Calculated properties

Dy2MgS4 in C2/m, #12 was studied in HSE06 hybrid DFT (remark: 4f levels left out), where its calculated smallest valence-to-conduction band separation at the same k-point equals 1.99 eV.
Within r2SCAN+U, KNiO2 in C2/c, #15 is found to have a calculated smallest valence-to-conduction band separation at the same k-point of 2.08 eV.
MoB2O6 in Cm, #8 was studied in HSE06 hybrid DFT, where its calculated smallest valence-to-conduction band separation at the same k-point equals 3.86 eV.
GeS4 in C2 was studied in r2SCAN+rVV10, where its calculated smallest valence-to-conduction band separation at the same k-point equals 2.36 eV.
6H-SiC in P63mc was studied in r2SCAN meta-GGA, where its calculated smallest valence-to-conduction band separation at the same k-point equals 3.55 eV. When SiC (3C, F-43m) is measured, the smallest direct gap is 6.0 eV (298 K).
Within HSE06 hybrid DFT, Hg2IF in P-421m, #113 is found to have a calculated smallest valence-to-conduction band separation at the same k-point of 2.69 eV and a calculated SOC-corrected band gap of 2.57 eV.
Within HSE06 hybrid DFT, B2O3 in P63, #173 is found to have a calculated smallest valence-to-conduction band separation at the same k-point of 7.88 eV.
Within HSE06 hybrid DFT, Bi3InO6 in R-3 is found to have a calculated smallest valence-to-conduction band separation at the same k-point of 3.42 eV.
rock-salt ZnO was studied in DFT (PBEsol), where its calculated smallest valence-to-conduction band separation at the same k-point equals 2.31 eV. Measurements on ZnO (P63mc) find a band gap of 3.2 eV (bulk).
Cu2CoTiS4 in I-42m was studied in HSE06 hybrid DFT, where its calculated smallest valence-to-conduction band separation at the same k-point equals 1.69 eV.
KBaZnFeO4 in P-1, #2 was studied in HSE06 hybrid DFT, where its calculated smallest valence-to-conduction band separation at the same k-point equals 3.90 eV.
BaCrRuH6 in Cc was studied in HSE06 hybrid DFT, where its calculated smallest valence-to-conduction band separation at the same k-point equals 2.34 eV.
Li4SnTe4 in Pnma, #62 was studied in HSEsol, where its calculated smallest valence-to-conduction band separation at the same k-point equals 1.67 eV, its density ρ equals 4.29 g/cm^3 and its decomposition energy ΔEd (compound minus competing phases) equals 16 meV atom⁻¹.
Sb2Se2S in P-3m1 was studied in HSE06 hybrid DFT, where its calculated smallest valence-to-conduction band separation at the same k-point equals 0.39 eV. In experiments on Sb2Se2S (alloy, Pnma), the band gap is 1.25 eV (nanostructure, optical absorption).
Within HSE06 hybrid DFT, RuO(PO4) in C2/c, #15 is found to have a calculated smallest valence-to-conduction band separation at the same k-point of 1.98 eV.
Y2Ti2O7 in C2/m, #12 was studied in HSE06 hybrid DFT, where its calculated smallest valence-to-conduction band separation at the same k-point equals 5.74 eV.
Within HSE06 hybrid DFT, rock-salt PbS is found to have a calculated smallest valence-to-conduction band separation at the same k-point of 0.80 eV. Measurements on PbS (Fm-3m) find a smallest direct gap of 0.41 eV (rocksalt, 300 K).
TiGeF6 in R-3 was studied in HSE06 hybrid DFT, where its calculated smallest valence-to-conduction band separation at the same k-point equals 5.16 eV.
Within r2SCAN meta-GGA, LaSc3InN5 in P-3, #147 is found to have a calculated smallest valence-to-conduction band separation at the same k-point of 0.23 eV.
Sr2LaTaO6 in Pc, #7 was studied in HSE06 hybrid DFT, where its calculated smallest valence-to-conduction band separation at the same k-point equals 5.97 eV and its calculated SOC-corrected band gap equals 5.72 eV.
Within HSE06 hybrid DFT, RbBaHgSb in P4/nmm is found to have a calculated smallest valence-to-conduction band separation at the same k-point of 1.40 eV and a calculated SOC-corrected band gap of 1.11 eV.
Within r2SCAN+U, BeMnO3 in R-3 is found to have a calculated smallest valence-to-conduction band separation at the same k-point of 2.90 eV.
Mn2Fe2Tc2O9 in P-3c1 was studied in HSE06 hybrid DFT, where its calculated smallest valence-to-conduction band separation at the same k-point equals 1.91 eV.
Within HSE06 hybrid DFT, Bi2MgSnO8 in Imm2 is found to have a calculated smallest valence-to-conduction band separation at the same k-point of 0.91 eV.
Within HSE06 hybrid DFT, Ni2NbO5 in Pbcn is found to have a calculated smallest valence-to-conduction band separation at the same k-point of 2.68 eV and a density ρ of 5.72 g/cm^3.
SrMn2As2 in I4/mmm, #139 was studied in HSE06 hybrid DFT, where its calculated smallest valence-to-conduction band separation at the same k-point equals 1.38 eV.
Within r2SCAN+rVV10, BiPd2ZrS6 in Pm is found to have a calculated smallest valence-to-conduction band separation at the same k-point of 0.21 eV.
Within r2SCAN meta-GGA, LiBe4As3 in R3m, #160 is found to have a calculated smallest valence-to-conduction band separation at the same k-point of 1.72 eV.
SiO2 in I-42d, #122 was studied in PBE0, where its calculated smallest valence-to-conduction band separation at the same k-point equals 8.52 eV, its density ρ equals 2.34 g/cm^3 and its decomposition energy ΔEd (compound minus competing phases) equals 27 meV atom⁻¹. In experiments on SiO2 (P42/mnm), the optical gap is 8.75 eV (single crystal, 290 K, optical absorption threshold). In experiments on SiO2 (α-tridymite), the density is 2.27 g/cm³ (298 K).
beta-TaON in P21/c, #14 was studied in HSE06 hybrid DFT, where its calculated smallest valence-to-conduction band separation at the same k-point equals 3.40 eV, its density ρ equals 11.01 g/cm^3 and its decomposition energy ΔEd (compound minus competing phases) equals -38 meV atom⁻¹. When TaON (P21/c) is measured, the smallest direct gap is 2.67 eV (powder, optical).
Within r2SCANh, Be2C in P63/mmc, #194 is found to have a calculated smallest valence-to-conduction band separation at the same k-point of 3.14 eV and a density ρ of 2.39 g/cm^3. In the lab, Be2C (Fm-3m) shows a density of 2.42 g/cm³.
MgBeO2 in R-3m was studied in HSE06 hybrid DFT, where its calculated smallest valence-to-conduction band separation at the same k-point equals 5.23 eV.